First-principles data

Within MACE-MPA-0 (machine-learned potential), CrMo2N3 [R-3c, #167] is found to have an average volume per atom of 9 Å3/atom.
Within WC, Cu3PBi [Pmm2, #25] is found to have a mean density of states in a window of roughly ±0.2 eV centred on E_F of 0.369 states/eV per atom.
Within MACE-MPA-0 (machine-learned potential), columbite TiO2 is found to have an average volume per atom of 11 Å3/atom. Measurements on TiO2 (P42/mnm) find a volume of 10.39 Å³/atom (300 K, diffraction).
W2NbAl9 [P-1] was studied in MACE-MPA-0 (machine-learned potential) (remark: doubtful), where its enthalpy of formation equals -0.3 eV per atom.
Within MACE-MPA-0 (machine-learned potential), Pb3Mg [Pm-3m, #221] (constrained to the MgIn3 lattice) (remark: without LO-TO splitting) is found to have a highest optical phonon frequency at Γ of 166 cm-1.
NbAg [P4/mmm] was studied in MACE-MPA-0 (machine-learned potential), where its average volume per atom equals 18 Å3/atom.
Within PBE+U, Cr4CdCaO8 [Pmmn, #59] is found to have an a-axis lattice constant of 5.985 Å, a cell length b of 11.11 Å and a lattice parameter c of 5.135 Å.
Within TPSS, Hf4TaC2N3 [R-3m, #166] (+2.4% (0001) biaxial strain) is found to have a mean density of states in a window of roughly ±0.2 eV centred on E_F of 0.283 states/eV per atom.
AlInCaO4 [R3m, #160] was studied in LDA, where its calculated minimum vertical band gap equals 2.406 eV.
ordered PbSe0.5Te0.5 [R-3m, #166] (-1% (0001) biaxial strain) was studied in WC, where its calculated E_gap equals 0.4 eV. When unstrained PbSe0.5Te0.5 (alloy, Fm-3m) is measured, the band gap is 0.3 eV (300 K, optical gap).
Within optB86b-vdW, Ba2TiSnO6 [Pmm2] is found to have an enthalpy of formation of -2.9 eV per atom.
Ni2PtCoSi4 [Pm, #6] (+2.4% (001) biaxial strain) was studied in LDA, where its average volume per atom equals 13 Å3/atom.
Within PBEsol, AlSb [F-43m] (-3% uniaxial strain along [001]) is found to have an average volume per atom of 29 Å3/atom. In experiments on unstrained AlSb (F-43m), the volume is 28.86 Å³/atom (diffraction).
Within SevenNet-0 (machine-learned potential), gamma-Y2Si2O7 is found to have an enthalpy of formation of -3.3 eV per atom.
In3As2Sb [P1, #1] (+2.25% (010) biaxial strain) was studied in PET-OMat-S+D3(BJ) (machine-learned potential), where its strain energy per atom equals 8.429 meV/atom and its average in-plane normal stress (+ tensile, − compressive) equals 1.931 GPa.
Within LDA (VWN), wurtzite BP (-3% uniaxial deformation along [11-20]) is found to have a calculated minimum vertical band gap of 2.321 eV. As measured, BP (F-43m) has a smallest direct gap of 4.25 eV (film, photo- and electroreflectance).
Within LDA, Nb2SSe2Te [P3m1, #156] (+0.5% (0001) biaxial strain) is found to have a calculated E_gap of 0.0 eV.
Within PBEsol, Li3N [P6/mmm, #191] (+0.5% uniaxial deformation along [0001]) is found to have an a-axis lattice constant of 3.608 Å, a lattice parameter c of 3.868 Å, a crystallographic density D_x of 1.326 g/cm^3, a mean nearest-neighbour distance of 2.009 Å, a distance from nitrogen to the closest atom in its first coordination shell of 1.934 Å and a first-shell N bond distance (max.) of 2.083 Å. As measured, unstrained Li3N (Li3N type, hP4, P6/mmm) has a = 3.665, c = 3.89 Å. As measured, unstrained Li3N (hexagonal, P6/mmm) has a density of 1.27 g/cm³ (298 K).
Within MACE-MPA-0 (machine-learned potential), MgSi2O4 [Imma, #74] is found to have an average volume per atom of 11 Å3/atom.
ZrV2SSe5 [P3m1] (-1.2% biaxial strain in the (0001) plane) was studied in PBE+D3(BJ), where its average volume per atom equals 20 Å3/atom.
Within MACE-MPA-0 (machine-learned potential), BN [F-43m] (+1% biaxial strain in the (001) plane) is found to have an average volume per atom of 6 Å3/atom. In experiments on unstrained BN (F-43m), the volume is 5.91 Å³/atom (diffraction).
Within PBEsol, La2ScGaO6 [P4/mmm] is found to have a crystallographic density D_x of 6.590 g/cm^3, a mean nearest-neighbour distance of 2.107 Å, an a-axis lattice constant of 3.968 Å, a lattice parameter c of 7.818 Å and an average Sc-site bond length (6 nearest neighbors) of 1.998 Å.
Within PBEsol, AgNaO [F-43m, #216] (+2% (001) biaxial strain) (remark: without LO-TO splitting) is found to have a highest optical phonon frequency at Γ of 244 cm-1.
Within PBEsol, ordered PtGe0.5Si0.5 [P2_1/m, #11] (constrained to the Ni2GeSi lattice) is found to have a mean density of states in a window of roughly ±0.2 eV centred on E_F of 0.214 states/eV per atom.